Within SevenNet-0 (machine-learned potential), SrCaCr2O4 in I4/mmm (remark: not the ground state) is found to have a lowest optical phonon at the zone centre (negative if imaginary) of -150.4 cm⁻¹.
Within PET-MAD-S 1.6 (machine-learned potential), FeHfGe in P-62m, #189 ((10-10) plane strained biaxially by -2%) is found to have an energy relative to the unstrained cell of 11.65 meV/atom and a mean in-plane stress, positive in tension of -6.431 GPa.
Within PBEsol, GeSi5N8 in R-3m, #166 ((0001) plane strained biaxially by -0.75%) is found to have an energy relative to the unstrained cell of 2.466 meV/atom and a mean in-plane stress, positive in tension of -5.941 GPa.
Cu3GeO4 in Cm was studied in LDA, where its density of states within about 0.2 eV of the Fermi level equals 0.544 states/eV per atom.
Pt3Ir5Mo7W in Pm, #6 (uniaxial ε_[001] = +2%, ε⊥ = 0) was studied in MACE-MPA-0 (machine-learned potential), where its energy relative to the unstrained cell equals 8.915 meV/atom and its uniaxial stress, positive in tension equals 9.176 GPa.
Within WC, Ti2ZrBa3O9 in Amm2, #38 ((100) plane strained biaxially by +2%) is found to have a hole mass (harmonic mean over directions) of 1.429 m_e.
CrPdOSe in Pm (-1.5% uniaxial strain along [100]) was studied in LDA, where its density of states within about 0.4 eV of the Fermi level equals 0.662 states/eV per atom, its largest spin moment on one atom equals 1.909 μB, its energy relative to the unstrained cell equals 1.253 meV/atom and its uniaxial stress, positive in tension equals -1.933 GPa.
Al2B3P5 in R3m, #160 was studied in PBEsol, where its volume equals 15 Å³/atom.
Within r2SCAN, rhombohedral rubidium germanium triiodide in R3m, #160 is found to have a hole mass (harmonic mean over directions) of 0.150 m_e.
Within SCAN, Al3LuO6 in R3, #146 is found to have an electron effective mass of 0.42 m_e.
Within r2SCAN, AlAg5Y2 in R-3m, #166 is found to have a density of states within about 0.2 eV of the Fermi level of 0.541 states/eV per atom.
dicobalt silicate in Fd-3m, #227 ((110) plane strained biaxially by +1.6%) was studied in rigid-ion Morse (force field), where its volume equals 10 Å³/atom. When unstrained Co2SiO4 (Pnma) is measured, the volume is 10.54 Å³/atom (diffraction).
Within PET-OMat-S (machine-learned potential), Ag2Co3Ce in P6/mmm, #191 is found to have a shear modulus (Hill average) of 45.96 GPa, a Young's modulus (Hill average) of 120.9 GPa, an elastic constant C11 of 180.4 GPa, an elastic constant C12 of 97.00 GPa, an elastic constant C13 of 54.38 GPa and an elastic constant C33 of 211.9 GPa.
Within PBE+D3(BJ), alpha-V2O5 in Pmmn is found to have a lattice constant a of 3.551 Å, a lattice constant b of 11.64 Å, a lattice constant c of 4.356 Å, a density of 3.356 g/cm³ and a mean distance to the nearest neighbour of 1.702 Å. When V2O5 (Pmmn) is measured, a = 3.562 Å (12 K, X-ray powder diffraction, on the paper's own axes) and the density is 3.36 g/cm³ (293 K).
Ti2ZrPb3O9 in Cmm2, #35 was studied in HSEsol, where its theoretical band gap equals 3.5 eV.
Within LDA, LiVNBr in P-6m2 is found to have a magnetic moment of 0.1 μB/atom.
Within SevenNet-0 (machine-learned potential), La3Ge2N3O4 in I-4m2, #119 is found to have a lowest optical phonon at the zone centre (negative if imaginary) of -102.4 cm⁻¹.
Zn2Cd2S3Se in P3m1, #156 ((0001) plane strained biaxially by -1.5%) was studied in HSE06@PBE, where its theoretical smallest direct gap equals 1.635 eV.
Cu5In3O4 in C2/m, #12 (at a pressure of 10 GPa) was studied in PBE, where its density equals 7.255 g/cm³, its mean distance to the nearest neighbour equals 1.993 Å, its shortest distance from Cu to its first shell of neighbours equals 1.851 Å, its longest distance from Cu to its first shell of neighbours equals 1.870 Å and its change in volume equals -21.83 %.
Within PBEsol, PtSr4O6 in R-3c, #167 (uniaxially strained by -2% along [1-100]) is found to have a mean transverse strain of 0.590 %.
arsenic in Imma, #74 (at a pressure of 2 GPa) was studied in PBE+D3(BJ), where its volume equals 20 Å³/atom. Measurements on As (R-3m) at ambient pressure find a volume of 21.53 Å³/atom (diffraction).
Within PBE, InCu2Ag in F-43m, #216 (at a pressure of 2 GPa) is found to have a density of states within about 0.2 eV of the Fermi level of 0.273 states/eV per atom and a mean Fermi velocity of 12.72 10⁵ m/s.
manganese(IV) oxide in P42nm, #102 ((001) plane strained biaxially by -2%) was studied in PBE, where its magnetic moment equals 0.0 μB/atom.
Zr2LaNaO6 in P4/mmm, #123 (at a pressure of 2 GPa) was studied in PBE, where its lattice constant a equals 4.089 Å, its lattice constant c equals 8.340 Å, its density equals 5.244 g/cm³, its mean distance to the nearest neighbour equals 2.217 Å, its shortest distance from La to its first shell of neighbours equals 2.731 Å and its longest distance from La to its first shell of neighbours equals 2.891 Å.
Ga2TeSe in R3m, #160 was studied in PBE+D3(BJ), where its volume equals 27 Å³/atom.
Zn5SeTe4 in R3m, #160 was studied in PBEsol, where its electron effective mass equals 0.10 m_e.
Within PBE, NiCuAl2 in R3m is found to have a resistivity times mean free path, ρλ (along c) of 10.36 10⁻¹⁶ Ω m².
Within PBEsol, K2GeAs2 in Ibam, #72 is found to have a longest distance from K to its first shell of neighbours of 3.549 Å.
Within PET-OMat-S (machine-learned potential), Au2CuIn3Sn6 in P3m1 (-0.8% biaxial strain in the (0001) plane) is found to have a volume of 26 Å³/atom.
Mo3Nb2Hf3N8 in Pm, #6 (uniaxially strained by -1.5% along [100]) was studied in PBEsol, where its density of states within about 0.4 eV of the Fermi level equals 0.370 states/eV per atom, its energy relative to the unstrained cell equals 2.995 meV/atom and its uniaxial stress, positive in tension equals -5.917 GPa.
Within PBE, an atomically thin sheet of GeSSe (uniaxial strain of -2.4% in the sheet plane, transverse to the shortest primitive vector) is found to have a lowest optical phonon at the zone centre (negative if imaginary) of 104.8 cm⁻¹.
Within PBE+D3, AgLiF4 in P21/c, #14 (at a pressure of 5 GPa) (remark: doubtful) is found to have a hole mass (harmonic mean over directions) of 5.430 m_e.